PBEsol run on TiZrCN in P4/mmm, no. 123 finished: electronic density of states near the Fermi level (within about 0.2 eV) = 0.321 states/eV per atom, average v_F = 6.230 10⁵ m/s
PBEsol run on AgCo in P3m1, no. 156 finished: electronic density of states near the Fermi level (within about 0.2 eV) = 0.586 states/eV per atom, average v_F = 4.673 10⁵ m/s, spin polarization near E_F = -48.32 %, max. atomic spin moment m_s = 1.694 μB
optB88-vdW run on Mn2Fe2N in Cmmm, -0.75% uniaxial strain along [001] finished: electronic density of states near the Fermi level (within about 0.2 eV) = 1.273 states/eV per atom, spin polarization near E_F = 12.55 %, max. atomic spin moment m_s = 1.920 μB
LDA run on Co2PI in R-3m, no. 166, same cell size and shape as Fe2PI finished: electronic density of states near the Fermi level (within about 0.2 eV) = 0.711 states/eV per atom, average v_F = 2.482 10⁵ m/s
PBE run on CrHI in P63/mmc, on the lattice of VHI finished: electronic density of states near the Fermi level (within about 0.2 eV) = 0.261 states/eV per atom, spin polarization near E_F = 100 %, max. atomic spin moment m_s = 3.421 μB
r2SCAN run on LaPt3B in P6/mmm, no. 191, (0001) in-plane biaxial strain of -1.6% finished: electronic density of states near the Fermi level (within about 0.2 eV) = 0.382 states/eV per atom, average in-plane stress (tensile positive) = -5.958 GPa
PBEsol run on Mn2NiZn in P4/mmm, no. 123 finished: electronic density of states near the Fermi level (within about 0.2 eV) = 0.675 states/eV per atom, average v_F = 3.132 10⁵ m/s, spin polarization near E_F = -48.10 %, max. atomic spin moment m_s = 3.171 μB
r2SCAN run on W7Mo in C2/m, no. 12, +2.4% biaxial strain in (001), no Poisson relaxation finished: electronic density of states near the Fermi level (within about 0.2 eV) = 0.438 states/eV per atom, average in-plane stress (tensile positive) = 15.41 GPa
LDA run on TaNbP2 in Pmm2, +0.5% uniaxial strain along [100] finished: electronic density of states near the Fermi level (within about 0.2 eV) = 0.192 states/eV per atom, strain-induced change in total energy = 0.253 meV/atom, σ (uniaxial, tension positive) = 1.128 GPa
r²SCAN+rVV10 run on L12 CdPt3 finished: electronic density of states near the Fermi level (within about 0.2 eV) = 0.882 states/eV per atom, average v_F = 4.516 10⁵ m/s, modulus of rigidity (Hill average) = 60.84 GPa, E_VRH = 167.2 GPa, elastic stiffness coefficient c11 = 273.1 GPa, elastic stiffness coefficient c12 = 195.0 GPa
PBEsol run on NbW3S8, 2D form, uniaxial strain ε_xx = -1.2%, x ∥ shortest lattice vector finished: electronic density of states near the Fermi level (within about 0.2 eV) = 0.328 states/eV per atom, strain-induced change in total energy = 2.067 meV/atom, uniaxial membrane stress (negative in compression) = -1.679 N/m
PBEsol+SOC run on CsCl-type ThAs finished: electronic density of states near the Fermi level (within about 0.2 eV) = 0.819 states/eV per atom, average v_F = 4.526 10⁵ m/s
LDA run on Zn3P2 in Pn-3m, no. 224 (remark: doubtful) finished: electronic density of states near the Fermi level (within about 0.2 eV) = 0.148 states/eV per atom
PBE run on IrPtNi2Si4 in Pm, no. 6 finished: electronic density of states near the Fermi level (within about 0.2 eV) = 0.279 states/eV per atom
PBE run on In2S in Pn-3m, no. 224 (remark: doubtful) finished: electronic density of states near the Fermi level (within about 0.2 eV) = 0.664 states/eV per atom
r2SCAN run on Al3P2As in P-3m1, no. 164, +3% biaxial strain in (0001), no Poisson relaxation finished: electronic density of states near the Fermi level (within about 0.2 eV) = 0.310 states/eV per atom, strain-induced change in total energy = 21.80 meV/atom, average in-plane stress (tensile positive) = 6.495 GPa
PBE run on AlIn2GaN2As2 in P2, no. 3, uniaxial [010] strain of -0.8% finished: electronic density of states near the Fermi level (within about 0.2 eV) = 0.142 states/eV per atom, strain-induced change in total energy = 0.146 meV/atom, σ (uniaxial, tension positive) = -0.415 GPa
PBEsol run on W4MoN5 in P-6m2, no. 187, +1.6% biaxial strain in (0001), no Poisson relaxation (remark: doubtful) finished: electronic density of states near the Fermi level (within about 0.2 eV) = 0.570 states/eV per atom, strain-induced change in total energy = 12.83 meV/atom
r²SCAN+rVV10 run on HfOTe in P3m1 finished: electronic density of states near the Fermi level (within about 0.2 eV) = 0.148 states/eV per atom
r2SCAN run on RhCuAl2 in P4/mmm, no. 123 finished: electronic density of states near the Fermi level (within about 0.2 eV) = 0.282 states/eV per atom, average v_F = 7.385 10⁵ m/s
PBE run on Ga3Li in Pm-3m, no. 221 finished: electronic density of states near the Fermi level (within about 0.2 eV) = 0.378 states/eV per atom
vdW-DF-C09 run on Ni2Al in P-3m1, no. 164, (11-20) in-plane biaxial strain of +2% finished: electronic density of states near the Fermi level (within about 0.2 eV) = 0.530 states/eV per atom
LDA run on Sr2Mn2O5 in P4/mmm, no. 123, Cmmm starting structure (remark: not the ground state) finished: electronic density of states near the Fermi level (within about 0.2 eV) = 0.141 states/eV per atom, spin polarization near E_F = 27.79 %, max. atomic spin moment m_s = 3.127 μB [expt.: Sr2Mn2O5 (Pbam): ordered moment = 3.44 μB (for Mn, at 20 K, by neutron diffraction, on a powder)]
SCAN run on MoPtSe4 in P-6m2, no. 187, 1.5 GPa finished: electronic density of states near the Fermi level (within about 0.2 eV) = 0.513 states/eV per atom
PW91 run on ZrCrN2 in P4/mmm, no. 123 finished: electronic density of states near the Fermi level (within about 0.2 eV) = 0.348 states/eV per atom, average v_F = 5.832 10⁵ m/s, spin polarization near E_F = 15.45 %, max. atomic spin moment m_s = 2.579 μB
PBEsol run on PbCd4Te5 in C2/m, no. 12 finished: electronic density of states near the Fermi level (within about 0.2 eV) = 0.145 states/eV per atom
PBE run on Sn5Ge2Si3 in R3m, no. 160, uniaxial [0001] strain of +3% finished: electronic density of states near the Fermi level (within about 0.2 eV) = 0.112 states/eV per atom, strain-induced change in total energy = 6.511 meV/atom, σ (uniaxial, tension positive) = 2.413 GPa
PBEsol run on B2 CoAl in Pm-3m, no. 221 finished: electronic density of states near the Fermi level (within about 0.2 eV) = 0.400 states/eV per atom, unscreened plasma energy averaged over polarisation directions = 4.009 eV, direction-averaged ρλ = 17.18 10⁻¹⁶ Ω m²
LDA run on LiAg2Sb in Fm-3m, no. 225 finished: electronic density of states near the Fermi level (within about 0.2 eV) = 0.121 states/eV per atom
r2SCAN run on SeMoO6 in P4/mmm, no. 123, same cell size and shape as WMoO6 finished: electronic density of states near the Fermi level (within about 0.2 eV) = 0.534 states/eV per atom
optB88-vdW run on alpha-W2C in P-3m1, no. 164 finished: electronic density of states near the Fermi level (within about 0.2 eV) = 0.490 states/eV per atom, average v_F = 6.627 10⁵ m/s
PBE run on HfSSe in P63mc (remark: doubtful) finished: electronic density of states near the Fermi level (within about 0.2 eV) = 0.099 states/eV per atom